Calculated properties

CoIrGe2 [Pmn21] (+2% uniaxial strain along [010], other dimensions held) was studied in r2SCAN (remark: without LO-TO splitting), where its highest optical phonon frequency at Γ equals 276 cm-1. Within HSE12, Pd3Zn [Pm-3m] (-1.5% biaxial strain in the (001) plane) (remark: without LO-TO splitting) is found to have a highest optical phonon frequency at Γ of 219 cm-1. Within PBEsol, WMoSn [I4/mmm, No. 139] (-0.5% isotropic strain within the (001) plane) (remark: without LO-TO splitting) is found to have a highest optical phonon frequency at Γ of 253 cm-1. Within HSE06, GaAl3Sb3As [Pmm2] (+1.5% biaxial strain in the (100) plane, other dimensions held) (remark: without LO-TO splitting) is found to have a highest optical phonon frequency at Γ of 340 cm-1. Within r2SCAN, Ir2Ni [Immm, No. 71] (remark: without LO-TO splitting) is found to have a highest optical phonon frequency at Γ of 217 cm-1. Zr2S3Te [P3m1, No. 156] (same cell size and shape as Sn2S3Te) was studied in r²SCAN+rVV10 (remark: without LO-TO splitting), where its highest optical phonon frequency at Γ equals 327 cm-1. In the lab, ZrS2 (1T trigonal, P-3m1) shows a highest zone-centre phonon of 334 cm⁻¹ (300 K, micro-Raman spectroscopy). Within PBEsol, ZrS2 [P21/m, No. 11] (remark: without LO-TO splitting) is found to have a highest optical phonon frequency at Γ of 346 cm-1. Within PBEsol, Li2Mg2SbBi [P4mm, No. 99] (remark: without LO-TO splitting) is found to have a highest optical phonon frequency at Γ of 306 cm-1.